First-principles data

Calculations on V2Pd5 (C2/c) with PBEsol yield a mean atomic volume of 14.1 A^3/atom.
With PBEsol, we obtain for US2O9 (P-1) a lattice parameter along the a axis of 6.612 Å, a lattice parameter b of 6.878 Å and a c of 8.105 Å. In experiments on US2O9 (P-1), a = 6.478, b = 6.842, c = 8.001 Å (on the paper's own axes).
With r2SCAN+D3(BJ)-ATM, we obtain for a Ru dopant on a Cd site in zinc-blende CdSe (1 out of 16) (remark: doubtful: it includes the strain energy of another functional's geometry) a substitution energy E_sub of 3.27 eV.
With PBEsol, we obtain for the (001) face of Rh2Pt3 (I4/mmm) (9.7 Å thick film) a DOS within ~0.2 eV of EF of 1.839 states/eV per atom.
Calculations on Nb substituting for V in CaVB4 (P6/mmm) (1 in 4) with TPSS yield a DOS within ~0.4 eV of EF of 0.321 states/eV per atom.
With PBEsol, we obtain for a neutral Si-on-Al antisite in LaAl2Si2 (I4/mmm) (45-atom cell, from the pure elements) a formation energy of 0.79 eV.
With HSE06+D3, we obtain for Si2OSe3 (C2/m) an average distance from O to its 2 nearest neighbors of 1.683 Å.
Calculations on a Si dopant on a Ge site (next to 6 Fe and 3 Mn) in MnFeGe (P31m) (1 out of 9) with r²SCAN yield a DOS within ~0.4 eV of EF of 0.540 states/eV per atom, a spin polarization ratio near the Fermi energy of -62.29 %, a cell spin magnetic moment of 46.7 μB and a maximum site-projected spin moment of 3.399 μB.
With HSE06, we obtain for a Ta dopant on a Hf site in MnHfF6 (Fm-3m) (1 out of 4) (remark: doubtful: it includes the strain energy of another functional's geometry) a substitution energy E_sub of 4.54 eV.
With PBEsol, we obtain for Cs2MgBr3Cl (Immm) a Hill-averaged shear modulus GH of 7.93 GPa, a Hill Young's modulus EH of 20.79 GPa, a max. Γ phonon freq. (computed cell) of 225.8 cm-1, an energy of mixing ΔE_mix (reference states: Cs2MgCl4 and Cs2MgBr4, both in space group I4/mmm) of -4.359 meV/atom, a ν_VRH of 0.311 and an aggregate compressional wave velocity VP of 2.713 km/s.
With PET-MAD-S 1.6 (machine-learned potential), we obtain for neutral antisite Ti on the Ru sublattice (site 1 of 2) in Ti8Ru3Pd (P4/mmm) (48-atom simulation cell, with respect to the elemental phases) a formation energy of 2.29 eV.
With r2SCAN+D4+SOC, we obtain for the (10-10) surface of CsIBr2 (R-3m) (3.7 Å film) (remark: doubtful: it includes the strain energy of another functional's geometry) a surface energy σ of 0.13 J m⁻².
Calculations on the neutral Mg self-interstitial in Mg7TiH16 (Fm-3m) (24-atom host supercell) with LDA yield a DOS within ~0.4 eV of EF of 0.092 states/eV per atom, a cell spin magnetic moment of 0.000 μB and a maximum site-projected spin moment of 0.000 μB.
With r²SCAN, we obtain for Nb4AlSiC2 (P-6m2) a ΔHf of -0.63 eV per atom.
Calculations on a Hg dopant on an Al site in AlSb (1 out of 27) with LDA (remark: doubtful: it includes the strain energy of another functional's geometry) yield a substitution energy E_sub of 0.96 eV.
With HSE06, we obtain for the (100) face of Pd4Au3Sn (I4/mmm) (10.4 Å thick film) a calculated band-gap energy of 0.00 eV.
Calculations on the (010) face of Rb2TiF5 (Immm) (6.3 Å thick film) with PBEsol+SOC yield an electron work function of 2.48 eV.
With PBEsol, we obtain for Ti2Pd2GaSb (I-42d) a hole eff. mass (directional harmonic avg.) of 1.012 m_e.
With r²SCAN, we obtain for the (010) face of Ga2Ge2O7 (P2_1/c) (9.7 Å thick film) a CBM depth below vacuum of 5.49 eV.
Calculations on Cd2HgTe3 (Imm2) with HSE06 yield a mean atomic volume of 35.3 A^3/atom.
Calculations on a Mg dopant on a Li site in LiMnO4 (Cmcm) (1 out of 8) with r²SCAN yield a lattice parameter along the a axis of 5.458 Å, a lattice parameter b of 8.274 Å, a c of 6.304 Å, a doped-site bond distance d_avg, averaged over the 6 nearest neighbours of 2.072 Å and a per-atom volume change ΔV/V0 of -0.195 %.
With PBEsol, we obtain for a neutral Ti vacancy in TiMn2 (Fd-3m) (24-atom cell, Mn-rich) a formation energy of 3.40 eV.
With PBEsol, we obtain for MnFe (R-3m) a mean Fermi speed of 3.171 10⁵ m/s.
Calculations on a neutral S vacancy (site 2 of 3) in Pb3Sn2S3Te2 (Cm) (30-atom cell) with PBEsol yield a calculated energy gap between occupied and unoccupied states of 0.000 eV.